Compound  Symmetry  System  Method  Remark  Result  experiment
Ba2Cu3O7Y  Pmmm  -  r2SCAN+U  -  longitudinal speed of sound 5.69 km/s; transverse speed of sound 3.17 km/s; Debye temperature 437 K  longitudinal speed of sound = 4.2 km/s (ceramic, 300 K), transverse speed of sound = 2.6 km/s (ceramic, 300 K), Debye temperature = 437 K (from elastic constants, oxygen content 7-x)
WCl6  R-3  -  revPBE+D3  -  volume 25.2 Å³/atom  volume = 25.50 Å³/atom (diffraction)
zinc blende InP  F-43m  -  r2SCAN+D3  -  static dielectric constant 12.5  static permittivity = 12.4 (300 K)
orthorhombic S2Si  Ibam  -  optB88-vdW  -  volume 24.5 Å³/atom  volume = 24.96 Å³/atom (diffraction)
BaMnO3  P6_3mc  -  DFT (LDA)  -  volume 12.6 Å³/atom  BaMnO3 (P63/mmc): volume = 13.03 Å³/atom (diffraction)
monoclinic O2W  P2_1/c  -  SCAN  -  volume 11.0 Å³/atom  volume = 11.09 Å³/atom (diffraction)
double perovskite Cl6Cs2FeNa  -  -  DFT-r2SCAN  the highest of several; with HSE06's ε∞  LO phonon at Γ 293 cm⁻¹  -
LaPO4  P21/c  on the r2SCAN structure  G0W0 and the Bethe-Salpeter equation, for the lowest exciton, which may be dark or indirect  -  computed optical gap 8.39 eV  band gap = 8.7 eV
pyrite-type OsTe2  -  -  BEEF-vdW  -  lattice constant a 6.501 Å  a = 6.38 Å (C2 (pyrite type), diffraction)
Mo4O15Y2  P2_1/c  -  DFT-HSE06  -  computed band gap 4.95 eV  band gap = 3.5 eV (monoclinic, powder, UV-vis diffuse reflectance)
B3CsGeO7  Pna2_1  -  revPBE  -  lattice constant a 9.817 Å; lattice constant b 10.711 Å; lattice constant c 7.141 Å  a = 9.542, b = 9.823, c = 7.009 Å (293 K, diffraction, on the paper's own axes)
AgAuTe4  P2/c  -  optB88-vdW  -  isotropic shear modulus 19.5 GPa; isotropic Young's modulus 49.2 GPa; isotropic Poisson's ratio 0.263; elastic constant C11 58.8 GPa; elastic constant C12 27.4 GPa; elastic constant C13 22.4 GPa  -
F2Pb  Fm-3m  -  r2SCAN+D4  -  formation energy -2.58 eV/atom  formation enthalpy = -675.99 kJ/mol, or -2.3354 eV/atom (β, 298.15 K)
3R-AlCuO2  -  -  r2SCAN+D3  -  lattice constant a 2.831 Å; lattice constant c 16.908 Å  a = 2.864, c = 16.95 Å (rhombohedral)
α-Bi2Mg3  -  -  PBE0  -  volume 27.8 Å³/atom  -
AlSc2  P6_3/mmc  -  rev-vdW-DF2  -  formation energy -0.36 eV/atom  -
pyrochlore Nd2O7Zr2  -  -  PBEsol, harmonic, on the crystal relaxed again in that  -  highest phonon at Γ with LO-TO splitting 742 cm⁻¹  -
L21 AlMn2V  -  -  PBE0  -  lattice constant a 6.228 Å  a = 5.875 Å (L21)
η-TiNi3  P63/mmc  -  vdW-DF2  -  lattice constant a 5.222 Å; lattice constant c 8.524 Å  a = 5.103, c = 8.272 Å (D0_24)
hexagonal InSc3  -  -  vdW-DF2  -  longitudinal speed of sound 4.91 km/s; transverse speed of sound 2.81 km/s; Debye temperature 322 K  Debye temperature = 343 K (from elastic constants, sound velocity)
defect chalcopyrite HgIn2Se4  -  -  PBE+D3  -  volume 28.4 Å³/atom  volume = 28.00 Å³/atom (diffraction)
iridarsenite (IrAs2)  P21/c  -  DFT-HSE06  -  computed least direct gap 1.63 eV  -
olivine Cd2GeO4  -  -  vdW-DF-cx  -  formation energy -1.45 eV/atom  -
CuGa3K2Se6  C2/c  -  PBE0  -  computed band gap 2.96 eV  -
Si2Th  P6/mmm  -  DFT-HSE06  -  volume 20.2 Å³/atom  volume = 20.38 Å³/atom (diffraction)
hcp Tb  P6_3/mmc  -  revPBE  -  isotropic shear modulus 23.4 GPa; isotropic Young's modulus 57.9 GPa; isotropic Poisson's ratio 0.238; elastic constant C11 65.0 GPa; elastic constant C12 18.4 GPa; elastic constant C13 22.2 GPa  shear modulus = 22.75 GPa (hcp), Young's modulus = 57.1 GPa (alpha, hcp, 300 K), Poisson's ratio = 0.264, C11 = 69.24 GPa (α, close-packed hexagonal, single crystal, 300 K), C12 = 25 GPa (single crystal), C13 = 21.8 GPa (hexagonal, single crystal, 298 K)
kagome Fe3Sn2  -  -  AM05  -  formation energy -0.01 eV/atom  -
AlB2-type ErSi2  -  -  rVV10  -  volume 19.0 Å³/atom  -
Pb4(BO3)2(SO4)  P21/c  -  optB86b-vdW  -  formation energy -1.76 eV/atom  -
alpha-Co  P6_3/mmc  -  vdW-DF2  -  volume 11.7 Å³/atom  volume = 11.07 Å³/atom (diffraction)
Mg3Sb2  P-3m1  -  r2SCAN-L  -  computed band gap 0.52 eV  band gap = 0.82 eV (α, 298 K)
AsK3Se11Ta2  Cc  -  HSE06+D3  -  formation energy -0.82 eV/atom  -